Simulation summary

hexagonal CsAlSi [#187] by optB88-vdW (remark: without LO-TO splitting) → highest-frequency Γ mode without LO–TO splitting 420 1/cm
La2AuZnSi2 [P-6m2] by PBEsol (remark: without LO-TO splitting) → highest-frequency Γ mode without LO–TO splitting 308 1/cm
rhombohedral ZnS [#160], +1.5% equibiaxial strain in (0001) by r2SCAN → theoretical energy gap 2.61 eV; vs observed: unstrained ZnS (zincblende, F-43m): band gap 3.66 eV (300 K, direct)
Ti4BN3 [Pm-3m] by PET-MAD-S 1.6 (machine-learned potential) → shear modulus (VRH average) 175.0 GPa, Young's modulus (Voigt–Reuss–Hill average) 426.4 GPa, second-order elastic constant C11 540.8 GPa, second-order elastic constant C12 107.9 GPa, second-order elastic constant C44 151.8 GPa, polycrystalline Poisson's ratio ν (Hill average) 0.218
tetragonal MgMnSi [#129] by r2SCAN → net spin moment 0.79 Bohr magnetons per atom
tetragonal CaTaIr [#129], with the lattice vectors of CaHfIr by PBEsol → ρ0 × λ (∥ c) 71.66 10⁻¹⁶ Ω m²
Ti6InSn [Pm-3] by PBEsol → bulk modulus 121 GPa
HgCdSSe [Pmm2] by r2SCAN+rVV10 → E_f -0.48 eV atom⁻¹
Ca2Cu3 [Immm] by r2SCAN → ρ(300 K) 13.4 μΩ cm
rhombohedral ZnSb2S [#160] by HSE06+D3(BJ) → theoretical minimum direct energy gap 1.350 eV, hole effective mass (harmonic mean over directions) 0.234 mₑ
monoclinic CuBSSe [#9] by SevenNet-l3i5 (machine-learned potential) → softest optical mode frequency at q = 0 (negative if unstable) 81.16 1/cm
cubic ZrAuGa [#216] by rMGGAC → theoretical minimum direct energy gap 0.681 eV
SrZn2Al2 [P4/mmm] by WC → second-order elastic constant C33 113.5 GPa, second-order elastic constant C44 61.15 GPa, polycrystalline Poisson's ratio ν (Hill average) 0.197, vL (polycrystal) 5.339 km/s, aggregate shear-wave velocity VS 3.281 km/s, elastic-constant Debye temperature TD 397.1 K
orthorhombic MoCu3 [#25] by PBEsol → E_f 0.26 eV atom⁻¹
Ta2W2Cu [C2/m] by r2SCAN → crystallographic density Dx 16.37 g/cm^3, mean distance to the closest neighbouring atom 2.700 Å, cell parameter a 13.47 Å, b lattice parameter 4.428 Å, unit-cell parameter c 2.711 Å, angle between the a and c axes of the conventional cell 95.78 deg
cubic TiTaNbIr [#216], under biaxial strain of -1.5% in the (001) plane, other dimensions fixed by r2SCAN → average DOS within approximately ±0.2 eV of the Fermi level 0.716 states/eV per atom, Fermi velocity averaged over the Fermi surface 3.734 10⁵ m/s, ΔE vs. the undeformed cell 11.74 meV/atom, mean in-plane stress (negative in compression) -8.185 GPa
NaCaLaBr6 [P3], on the lattice of NaSrLaBr6 by DD-RSH-CAM → theoretical minimum direct energy gap 6.324 eV
cubic Ca2Sc6O [#225] by r2SCAN → average DOS within approximately ±0.2 eV of the Fermi level 1.635 states/eV per atom
tetragonal Li3TaO4 [#121] by HSE06 → theoretical minimum direct energy gap 7.294 eV; vs observed: Li3TaO4 (alloy, Fm-3m): smallest direct gap 4.95 eV (diffuse reflectance)
tetragonal ScLaYAg [#99] by optPBE-vdW → E_f -0.12 eV atom⁻¹
hexagonal ZrPtGa [#194], uniaxial strain ∥ [11-20]: -0.75% by PBEsol → cell volume per atom 16.7 Å³ per atom
tetragonal PdNiGe [#129] by r2SCAN → ρ0 × λ (∥ c) 31.69 10⁻¹⁶ Ω m²
CGe2Si5 [P3m1] by PBEsol (remark: without LO-TO splitting) → highest-frequency Γ mode without LO–TO splitting 627 1/cm
Ba3SrN4Br2 [P1] by HSE06 → E_f -1.14 eV atom⁻¹
orthorhombic Cs2TlCl3 [#71] by LDA → aggregate shear-wave velocity VS 1.385 km/s, elastic-constant Debye temperature TD 140.6 K
cubic Zr2MoAu [#225], +1% equibiaxial strain in (001) by r2SCAN+D3(BJ)-ATM+SOC → cell volume per atom 19.0 Å³ per atom
Ba3As2Bi [P-62m] by r2SCAN+D3(BJ) → cell volume per atom 38.9 Å³ per atom
rhombohedral KNaSnPbBr6 [#146] by TASK → effective mass of electrons 0.82 mₑ
cubic Ra2ZrSnO6 [#225] by r2SCAN+D3(BJ) (remark: doubtful: it includes the strain energy of another functional's geometry) → E_f -3.03 eV atom⁻¹
Ca2Co3Cu [R-3m] by WC → average DOS within approximately ±0.2 eV of the Fermi level 0.781 states/eV per atom, DOS spin polarization near EF -46.28 %, maximum site-projected spin moment 1.361 μ_B
triclinic TaMoW8 [#2] by r2SCAN → E_f -0.05 eV atom⁻¹
ZrWMo [I4mm] by HSE06 → average DOS within approximately ±0.2 eV of the Fermi level 0.586 states/eV per atom, Fermi velocity averaged over the Fermi surface 5.540 10⁵ m/s